formula; symmetry; system; theory; remark; result; measured
orthorhombic CaGeO3; Pnma, no. 62; on the lattice of CaHfO3; DFT (LDA); -; effective mass of electrons 0.62 m_e; -
rock-salt CsCl; Fm-3m; +1% biaxial strain in the (001) plane; GW (G0W0@PBE); -; calculated energy band gap 7.55 eV; unstrained CsCl (Pm-3m): band gap 8.4 eV (approximate, exciton absorption not clearly separated, optical absorption)
orthorhombic yttrium indium nitride (YInN2); Pmmn, no. 59; -; DFT-PBEsol; -; "crystallographic density Dx 7.180 g/cm^3; average nearest-neighbour interatomic distance 2.345 Å"; -
orthorhombic sodium lithium cobalt oxide (NaLiCo2O4); Pmm2, no. 25; -; DFT-PBEsol; -; "a-axis length 2.846 Å; cell length b 3.878 Å; lattice constant c 6.840 Å; crystallographic density Dx 4.660 g/cm^3; average nearest-neighbour interatomic distance 1.933 Å; minimum first-shell distance around Na 2.153 Å"; -
orthorhombic intermetallic MnIr3; Cmcm, no. 63; +2% biaxial strain in the (001) plane; DFT-PBEsol; -; "D(E) averaged from about 0.4 eV below to about 0.4 eV above EF 0.970 states/eV per atom; maximum site-projected spin moment 2.207 μB; ΔE vs. the undeformed cell 20.11 meV atom⁻¹; direction-averaged in-plane stress σip (positive for tension) 11.35 GPa"; -
Ga3AlSb4; Amm2; at 1.5 GPa; HSE06@PBE; -; calculated smallest direct gap 0.998 eV; -
trigonal cadmium zinc oxide (CdZnO2); P3m1, no. 156; -; DFT-HSE06; -; calculated smallest direct gap 0.993 eV; -
orthorhombic intermetallic PtNiCu2Al4; Pmmm, no. 47; -; DFT-PBE; without LO-TO splitting; ω_max(Γ) 386 cm⁻¹; -
24R-ZnS; -; -; DFT-PBE; -; V/N 20.2 Å³/atom; ZnS (8-layer polytype, P63mc): volume 19.71 Å³/atom (diffraction)
VFe2Al; Fm-3m; -; DFT (LDA); -; V/N 10.9 Å³/atom; -
zinc-blende HgSe; F-43m, no. 216; -; AM05; -; V/N 29.3 Å³/atom; volume 28.07 Å³/atom (diffraction)
hexagonal niobium molybdenum nitride (Nb3MoN4); P-6m2, no. 187; -; DFT-r2SCAN; -; D(E) averaged from about 0.2 eV below to about 0.2 eV above EF 0.256 states/eV per atom; -
trigonal Ga4SeS3; P3m1, no. 156; -; PBE+D3(BJ); -; "a-axis length 3.632 Å; lattice constant c 15.52 Å; crystallographic density Dx 4.253 g/cm^3; average nearest-neighbour interatomic distance 2.375 Å"; -
monoclinic Al4As3Sb; Cm, no. 8; +1% biaxial strain in the (010) plane, other dimensions held; HSE06@PBE; -; calculated smallest direct gap 1.485 eV; -
rhombohedral HfNCl; R-3m, no. 166; +2.4% biaxial strain in the (0001) plane; PBE+D3(BJ); -; V/N 17.5 Å³/atom; -
Sn2Ge5Si; Pm; +3% uniaxial strain along [100]; PET-OMAD-S (machine-learned potential); -; V/N 25.5 Å³/atom; -
rhombohedral SnGeSe2; R-3m, no. 166; -; WC; -; formation energy per atom -0.40 eV atom⁻¹; -
trigonal intermetallic Co3PdPt2; P3m1, no. 156; on the lattice of Co3PdNi2; revPBE; -; net magnetic moment μ 1.02 μB/atom; -
vanadium sulfide (VS2); -; two-dimensional (2D) nanosheet, +3% uniaxial strain in its plane, at right angles to a shortest lattice vector; DFT (LDA); -; "D(E) averaged from about 0.2 eV below to about 0.2 eV above EF 0.776 states/eV per atom; σ2D (uniaxial, tensile positive) 2.871 N/m"; -
tetragonal intermetallic TiTaCo6; P4/mmm, no. 123; +2% uniaxial strain along [100]; PET-OMat-S (machine-learned potential); -; "ΔE vs. the undeformed cell 2.360 meV atom⁻¹; applied uniaxial stress (σ > 0 for tension) 3.232 GPa"; -
tetragonal Mg2GeZnO4; P4/mmm, no. 123; -; DFT-r2SCAN; -; formation energy per atom -1.93 eV atom⁻¹; -
hexagonal intermetallic Pd2AuAgZn2; P-6m2, no. 187; -; DFT-PBE; -; V/N 15.9 Å³/atom; -
ZrTiGe2; R-3m; -; PET-OMAD-S (machine-learned potential); -; V/N 18.2 Å³/atom; -
Y2O2Se; P-3m1; -1% uniaxial strain along [0001]; DFT-PBEsol; -; "orientationally averaged effective hole mass (harmonic average) 0.638 m_e; ΔE vs. the undeformed cell 0.883 meV atom⁻¹; applied uniaxial stress (σ > 0 for tension) -1.680 GPa"; -
LiAgCSe3; Cc; at 3 GPa; DFT-r2SCAN; -; calculated smallest direct gap 1.423 eV; -
titanium nitride (TiN); -; -4.5% biaxial strain in the (001) plane, other dimensions held; GFN1-xTB (tight binding); without LO-TO splitting; ω_max(Γ) 422 cm⁻¹; -
Sc2Ag2Sn; P4/mbm; -; PET-OMat-S (machine-learned potential); -; "single-crystal elastic constant C44 45.54 GPa; Poisson's ratio from the Hill-averaged bulk and shear moduli 0.306; isotropic aggregate VP 4.295 km/s; S-wave velocity of the polycrystalline material 2.271 km/s; elastic Debye temperature θD 273.9 K"; -
cubic CsTe2O6; Fd-3m, no. 227; -; DFT-PBE; -; formation energy per atom -1.14 eV atom⁻¹; -
tetragonal tungsten rhenium oxide (WReO6); P4/mmm, no. 123; at 3 GPa; DFT-PBEsol; -; relative volume change -1.142 %; -
hexagonal titanium niobium nitride (TiNbN2); P-6m2, no. 187; on the lattice of HfNbN2; DFT-r2SCAN; -; "D(E) averaged from about 0.2 eV below to about 0.2 eV above EF 0.526 states/eV per atom; Fermi-surface average of vF 3.178 10⁵ m/s"; -
hexagonal mercury oxide (HgO); P63mc, no. 186; -; MACE-MPA-0 (machine-learned potential); -; elastic Debye temperature θD 109.2 K; -
MoWO5; I4mm; -; SevenNet-l3i5 (machine-learned potential); -; V/N 19.1 Å³/atom; -